Calculated properties

Within r²SCAN, Fe2Ra2OSe2F2 (I4/mmm) is found to have an electrons per atom (filled shells, Fe 3d) of 6.3, a band centre from the valence band top (filled shells, Fe 3d) of -3.03 eV, an electrons per atom (filled shells, O 2p) of 5.2, a band centre from the valence band top (filled shells, O 2p) of -4.47 eV, an electrons per atom (filled shells, Se 4p) of 5.2 and a band centre from the valence band top (filled shells, Se 4p) of -2.85 eV. Co2La2P2N (C2/m) was studied in r²SCAN, where its field gradient Vzz (La) equals -5.42 ×10²¹ V/m², its field gradient's asymmetry (La) equals 0.61, its quadrupole coupling size (La) equals 27.0 MHz, its highest NQR line (La) equals 5.56 MHz, its field gradient Vzz (Co) equals 2.30 ×10²¹ V/m² and its field gradient's asymmetry (Co) equals 0.47. VPO4·H2O (C2/c) was studied in HSE, where its computed band gap equals 3.35 eV. Within r²SCAN, Ir3Sm5 (P4/ncc) is found to have a states at the Fermi level of 0.66 per eV per atom. Within r2SCAN+rVV10 shifted to the HSE06 gap, C16H12ClFO3S (P-1) is found to have a refractive index at long wavelengths of 1.80, an electronic permittivity of 3.23, a refractive index at 589 nm of 1.85, a birefringence at long wavelengths of 0.274, a birefringence at 589 nm of 0.310 and a Abbe number of 20. ZnSrAsH (P3m1) was studied in r2SCAN shifted to the HSE06 gap, where its computed onset above band gap equals 0.25 eV, its onset of direct absorption at 10 per μm equals 2.67 eV, its direct absorption at 589 nm equals 0.00 per μm and its efficiency of an ideal solar cell 0.5 μm thick by direct absorption equals 14.9 %. ScAu2Al (P63/mmc) was studied in r²SCAN, where its reflectance (450 nm) equals 47 %, its reflectance (550 nm) equals 43 %, its reflectance (633 nm) equals 42 % and its reflectance (650 nm) equals 43 %. Within r²SCAN, BPSe4 (P222) is found to have a r2SCAN gap without the coupling of 1.59 eV. Within r2SCAN+U shifted to the HSE06 gap, MnCa3O4 (Pmmm) is found to have a refractive index at long wavelengths of 1.88, an electronic permittivity of 3.54, a refractive index at 589 nm of 1.91, a birefringence at long wavelengths of 0.012, a birefringence at 589 nm of 0.014 and a Abbe number of 38. Within r2SCAN+rVV10, InTeO3Br (P21/c) is found to have an electrons per atom (filled shells, Te 5p) of 1.9, a band centre from the valence band top (filled shells, Te 5p) of -4.17 eV, an electrons per atom (filled shells, Br 4p) of 5.4, a band centre from the valence band top (filled shells, Br 4p) of -1.35 eV, an electrons per atom (filled shells, O 2p) of 4.9 and a band centre from the valence band top (filled shells, O 2p) of -2.67 eV. Tm2DyNa3Te6 (C2/m) was studied in r2SCAN+rVV10 shifted to the HSE06 gap (remark: 4f levels left out), where its computed onset above band gap equals 1.15 eV, its onset of direct absorption at 10 per μm equals 3.05 eV, its direct absorption at 589 nm equals 0.00 per μm and its efficiency of an ideal solar cell 0.5 μm thick by direct absorption equals 2.9 %. Y2PdPt (Pmn21) was studied in r²SCAN, where its states at the Fermi level per eV per atom of its element (Y 4d) equals 0.78, its states at the Fermi level per eV per atom of its element (Pd 4d) equals 0.095 and its states at the Fermi level per eV per atom of its element (Pt 5d) equals 0.11. Al3Au4AgSr2 (P-4m2) was studied in r²SCAN, where its states at the Fermi level per eV per atom of its element (Sr 4d) equals 0.47, its states at the Fermi level per eV per atom of its element (Ag 4d) equals 0.047, its states at the Fermi level per eV per atom of its element (Au 5d) equals 0.088 and its states at the Fermi level per eV per atom of its element (Al 3p) equals 0.64. Zn5La (P6/mmm) was studied in r²SCAN, where its bulk modulus equals 81 GPa. CaC2O4 (calcium oxalate) (Pmna) was studied in GW (G0W0 from r2SCAN), where its computed band gap equals 7.34 eV. Within r²SCAN, SnRh6Mn (P4/mmm) (remark: metallic, and in good metals electrons carry most of the heat) is found to have a bulk over shear modulus of 2.31, a longitudinal sound speed of 5.55 km/s, a transverse sound speed of 2.91 km/s, a mean sound speed of 3.25 km/s, a Debye temperature of 398 K and a minimum lattice thermal conductivity of 1.1 W/(m K). Within r²SCAN, CuLiSbO4 (Imma) is found to have an energy of formation of -1.50 eV/atom. Within HSE, CuSbAsO6 (C2/c) is found to have a sizes of the largest moments within atomic spheres (Cu) of 0.80 μB. Within r²SCAN, VNp2Na3Se6 (C2/m) is found to have a sizes of spin moments (with spin-orbit coupling, Np) of 3.35 μB, a sizes of spin moments (with spin-orbit coupling, V) of 2.45 μB and a net spin moment (with spin-orbit coupling) of 9.74 μB per formula unit. Within r²SCAN, RhTi3C (Imma) is found to have an electrons per atom (filled shells, Ti 3d) of 2.8, a band centre from the Fermi level (filled shells, Ti 3d) of -2.02 eV, an electrons per atom (filled shells, Rh 4d) of 8.3, a band centre from the Fermi level (filled shells, Rh 4d) of -2.77 eV, an electrons per atom (filled shells, C 2p) of 3.5 and a band centre from the Fermi level (filled shells, C 2p) of -3.40 eV. Within r²SCAN, Fe4CaAs3 (Pnma) is found to have a volume of 16.6 Å³/atom. Experimentally, it has a volume of 16.00 Å³/atom (80 K, diffraction). HfCoRbS3 (P21/m) was studied in r²SCAN, where its electrons per atom (filled shells, Rb 4p) equals 6.0, its band centre from the valence band top (filled shells, Rb 4p) equals -11.78 eV, its electrons per atom (filled shells, Co 3d) equals 7.7, its band centre from the valence band top (filled shells, Co 3d) equals -2.20 eV, its electrons per atom (filled shells, Hf 5d) equals 2.7 and its electrons per atom (filled shells, S 3p) equals 4.8. Bi4Au3Pd2 (C2/m) was studied in r²SCAN, where its nearest neighbours (Pd–Au) equals 2.82 Å, its nearest neighbours (Pd–Bi) equals 2.85 Å and its nearest neighbours (Au–Bi) equals 2.92 Å. Within r²SCAN, Mg2Al3VS8 (R-3m) is found to have a distance to the next valence band of its spin of 0.00 eV.